tetragonal AlTlAs₂ (P4/mmm), under an applied pressure of 3 GPa by DFT (r2SCAN) (remark: doubtful) → DOS within ~0.2 eV of E_F 0.357 states/eV per atom
cubic ZnCu (Pm3̄m), in the unit cell of AuZn by DFT (PBEsol) → DOS within ~0.2 eV of E_F 0.292 states/eV per atom, average v_F 12.35 10⁵ m/s
Ge3Sn (Fm-3m), on the lattice of Ni3Sn by LAK → DOS within ~0.2 eV of E_F 0.382 states/eV per atom, average v_F 16.25 10⁵ m/s
orthorhombic GeNbCSn (Pmm2) by rSCAN → DOS within ~0.2 eV of E_F 0.543 states/eV per atom, average v_F 4.224 10⁵ m/s
monoclinic WZrTe₄ (P2/m) by WC → DOS within ~0.2 eV of E_F 0.656 states/eV per atom
Pd2Ni2SiGe3 (Pm), -3% biaxial strain in the (001) plane by DFT (PBE) → DOS within ~0.2 eV of E_F 0.360 states/eV per atom, ΔE vs. the undeformed cell 16.52 meV atom⁻¹, mean in-plane stress σ_∥ (positive = tensile) -5.806 GPa
Co (Fm-3m) by RPBE → DOS within ~0.2 eV of E_F 1.188 states/eV per atom, average v_F 3.705 10⁵ m/s, near-E_F spin polarization -74.53 %, largest local magnetic moment (spin contribution) 1.802 Bohr magnetons; vs expt.: Co (cubic close-packed (fcc), nanocrystalline, Fm-3m): ordered moment 1.8 μB (film, 21.6 nm, for Co, 300 K, SQUID magnetometry)
hexagonal Fe₃Cr₃Ge₂ (P6̄m2) by DFT (PBEsol) → DOS within ~0.2 eV of E_F 0.906 states/eV per atom, near-E_F spin polarization -9.64 %, largest local magnetic moment (spin contribution) 1.899 Bohr magnetons
PbHfH6 (R-3m), on the lattice of BaHfH6 by DFT (r2SCAN) → DOS within ~0.2 eV of E_F 0.246 states/eV per atom
monoclinic Al₆NbTi (C2/m), ε_biax = -2% in the (100) plane by DFT-LDA → DOS within ~0.2 eV of E_F 0.295 states/eV per atom, ΔE vs. the undeformed cell 13.14 meV atom⁻¹, mean in-plane stress σ_∥ (positive = tensile) -7.038 GPa
trigonal PbSi₃C₂Ge₂ (P3m1) by DFT (r2SCAN) → DOS within ~0.2 eV of E_F 0.149 states/eV per atom
bcc iron (Im3̄m) by DFT (PBE) → DOS within ~0.2 eV of E_F 0.934 states/eV per atom, average v_F 4.195 10⁵ m/s, near-E_F spin polarization 45.41 %, largest local magnetic moment (spin contribution) 2.137 Bohr magnetons; vs expt.: ordered moment 2.2 μB (for Fe, polarized neutron diffraction)
monoclinic Co₂GeSi (P2₁/m) by DFT (r2SCAN) → DOS within ~0.2 eV of E_F 0.290 states/eV per atom, near-E_F spin polarization -2.77 %, largest local magnetic moment (spin contribution) 0.662 Bohr magnetons
orthorhombic GeSi₂C₂Sn (Imm2) by DFT (PBEsol) → DOS within ~0.2 eV of E_F 0.275 states/eV per atom
trigonal MoNbN₂ (P3̄m1) by DFT-LDA → DOS within ~0.2 eV of E_F 0.394 states/eV per atom, average v_F 6.087 10⁵ m/s
orthorhombic W₃Nb (Cmmm) by DFT-LDA → DOS within ~0.2 eV of E_F 0.407 states/eV per atom, average v_F 7.325 10⁵ m/s
NbAlN (P4/nmm) by optB88-vdW → DOS within ~0.2 eV of E_F 0.381 states/eV per atom
monoclinic NiCoSi₂ (P2₁) by revPBE → DOS within ~0.2 eV of E_F 0.405 states/eV per atom
orthorhombic NiPtSi₂ (Pmn2₁) by RPBE → DOS within ~0.2 eV of E_F 0.272 states/eV per atom
orthorhombic GaInNSb (Pmc2₁) by DFT (r2SCAN) → DOS within ~0.2 eV of E_F 0.096 states/eV per atom
rhombohedral GeSc₂Se₂Te₂ (R3m) by DFT-LDA → DOS within ~0.2 eV of E_F 0.793 states/eV per atom
orthorhombic NiPtGe₂ (Pmc2₁), ε_biax = -2.4% in the (001) plane by DFT (PBE) → DOS within ~0.2 eV of E_F 0.280 states/eV per atom, ΔE vs. the undeformed cell 9.408 meV atom⁻¹, mean in-plane stress σ_∥ (positive = tensile) -4.025 GPa
Cu2PbSnTe4 (I-4), +2.4% biaxial strain in the (100) plane by DFT (r2SCAN) → DOS within ~0.2 eV of E_F 0.386 states/eV per atom
tetragonal Al₄Ce (I4/mmm) by RPBE (remark: doubtful) → DOS within ~0.2 eV of E_F 1.580 states/eV per atom, near-E_F spin polarization 58.25 %